compound & symmetry & system & experiment & functional & remark & volume [Å³/atom] \\
\hline
CsGeSbCl6 & P312 & - & - & DFT (LDA) & - & 32.9 \\
Sc2Ag2AlIn & Pm & - & - & DFT-PBEsol & doubtful: it relaxed to a cell whose proportions differ from the given one's by over 8% & 19.3 \\
tetragonal SrNiSi & P4/nmm & (001) biaxial strain, ε = +0.5% & - & CHGNet 0.3.0 (machine-learned potential) & doubtful: it relaxed to a cell whose proportions differ from the given one's by over 8% & 23.3 \\
rhombohedral Cs$_{2}$SeN$_{2}$ & R$\bar{3}$m & - & - & BEEF-vdW & - & 34.2 \\
rhombohedral Sn$_{3}$Ge$_{4}$ & R$\bar{3}$m & - & - & DFT-r2SCAN & - & 28.0 \\
tetragonal Ag$_{2}$ZnGeTe$_{4}$ & I$\bar{4}$2m & - & - & DFT-r2SCAN & - & 30.6 \\
hexagonal ZrNi$_{2}$Ag$_{3}$ & P6/mmm & - & - & HSE03 & - & 16.7 \\
Sr4LaZn & P4/mmm & - & - & vdW-DF2 & - & 43.9 \\
monoclinic PbMgSSe & C2/m & - & - & DFT-r2SCAN & - & 28.8 \\
orthorhombic ordered BeTe$_{0.75}$Se$_{0.25}$ & Amm2 & (010) biaxial strain, ε = +3% & - & DFT-PBEsol & - & 22.4 \\
cubic Ba$_{2}$RuAlO$_{6}$ & Fm$\bar{3}$m & - & - & optB88-vdW & not the ground state & 12.6 \\
hexagonal W$_{2}$Al & P6$_{3}$/mmc & - & - & TPSS & - & 15.4 \\
tetragonal CaTaGe & P4/nmm & - & - & r2SCAN+SOC & - & 22.0 \\
hexagonal Ti$_{3}$IrGa$_{5}$ & P$\bar{6}$2m & - & - & DFT-r2SCAN & - & 15.7 \\
orthorhombic CoSn$_{4}$ & Ccce & - & - & DFT-PBEsol & - & 21.6 \\
Nb2Fe & P-3m1 & at 2.5 GPa & - & SevenNet-l3i5 (machine-learned potential) & doubtful: it relaxed to a cell whose proportions differ from the given one's by over 8% & 15.2 \\
SrMg2TeO6 & R-3 & - & - & DFT (LDA) & - & 12.4 \\
tetragonal K$_{2}$MnCl$_{4}$Br$_{2}$ & I4/mmm & - & - & DFT (LDA) & - & 24.0 \\
cubic Sr$_{2}$RuH$_{6}$ & Fm$\bar{3}$m & (001) biaxial strain, ε = +1% & unstrained Sr2RuH6 (Fm-3m): volume 12.19 Å³/atom (diffraction) & PET-MAD-S 1.6+D3(BJ) (machine-learned potential) & - & 12.1 \\
HfZrTi2N4 & Pmm2 & - & - & DFT-PBEsol & - & 10.5 \\
monoclinic ordered Mg$_{0.75}$Zn$_{0.25}$Se$_{0.25}$Te$_{0.75}$ & Cm & - & - & MACE-MPA-0 (machine-learned potential) & - & 31.4 \\
trigonal HfPtSSe$_{3}$ & P3m1 & (0001) biaxial strain, ε = +3% & - & r2SCAN+D3(BJ) & - & 23.6 \\
cubic V$_{3}$Fe & Pm$\bar{3}$n & (001) biaxial strain, ε = -1.5% & - & DFT-PBEsol & - & 11.8 \\
cubic Zr$_{6}$PtAg & Pm$\bar{3}$ & - & - & DFT-HSE06 & - & 20.6 \\
monoclinic In$_{2}$ScAsS$_{3}$ & Cm & - & - & DFT (LDA) & - & 26.6 \\
hexagonal ordered Ca$_{2}$NCl$_{0.5}$I$_{0.5}$ & P$\bar{6}$m2 & uniaxial strain ε = -2% along [11$\bar{2}$0] & - & PET-OMat-S (machine-learned potential) & - & 21.0 \\
KLi2SeCl & I4mm & - & - & DFT (LDA) & - & 21.0 \\
rhombohedral FrYSe$_{2}$ & R$\bar{3}$m & uniaxial strain ε = +0.8% along [11$\bar{2}$0] & - & DFT-r2SCAN & - & 33.6 \\
NbAuLi & Cmme & - & - & DFT-r2SCAN & - & 16.9 \\
monoclinic CuZnAlSe$_{3}$ & Cm & - & - & DFT-r2SCAN & - & 22.0 \\
anatase-type ZrO$_{2}$ & I4$_{1}$/amd & - & ZrO2 (P21/c): volume 11.70 Å³/atom (diffraction) & DFT-HSE06 & - & 14.3 \\
ScTiP2 & R-3m & at 20 GPa & - & r2SCAN+D3(BJ) & - & 14.7 \\